compound & symmetry & system & functional & result & measured \\
\hline
monoclinic Y2O3 & C2/m & - & SevenNet-0 (machine-learned potential) & energy relative to the Ia-3 phase 50.83 meV atom⁻¹ & - \\
WIr3O8 & R-3, No. 148 & biaxial ε∥ = +1.2%, (0001) plane & WC & near-Fermi-level density of states (DOS, window half-width ≈ 0.4 eV) 0.303 states/eV per atom & - \\
hexagonal Laves phase NbFe2 & - & FM ordering & PBE & mean atomic volume 13 Å^3/atom & - \\
MgZnGe2O6 & Cm, No. 8 & - & PBE & E_form -1.8 eV per atom & - \\
InAl2P3 & P3m1, No. 156 & P = 6 GPa & GW (G0W0 from LDA) & calculated min. direct gap 2.749 eV & - \\
BiAlO3 & P4mm, No. 99 & P = 2 GPa & HSE06 & calculated energy band gap 3.0 eV & - \\
1T-TiSe2 & - & P = 3 GPa & rev-vdW-DF2 & mean atomic volume 20 Å^3/atom & TiSe2 (P-3m1) at ambient pressure: volume 21.80 Å³/atom (diffraction) \\
Pd3Zn3As2 & Pmm2, No. 25 & - & PBEsol & near-Fermi-level density of states (DOS, window half-width ≈ 0.2 eV) 0.409 states/eV per atom & - \\
MgZrO3 & I4/mcm & - & SevenNet-0 (machine-learned potential) & E_form -2.7 eV per atom & - \\
SrRuO3 & I4/mcm, No. 140 & - & PBEsol & near-Fermi-level density of states (DOS, window half-width ≈ 0.2 eV) 0.544 states/eV per atom; near-EF spin polarization -18.08 %; maximum atom-resolved spin moment 0.848 μB & SrRuO3 (perovskite, Pnma): ordered moment 1.4 μB (for Ru, neutron diffraction) \\
ZnSiN2 & R3m, No. 160 & - & PBE & C13 80.68 GPa; C33 340.9 GPa; C44 74.71 GPa; VRH Poisson's ratio 0.273; longitudinal sound speed in the polycrystalline material 7.842 km s⁻¹; transverse elastic wave velocity in the polycrystal 4.385 km s⁻¹ & - \\
In2Al2As3P & Amm2, No. 38 & - & HSEsol & calculated energy band gap 1.6 eV & - \\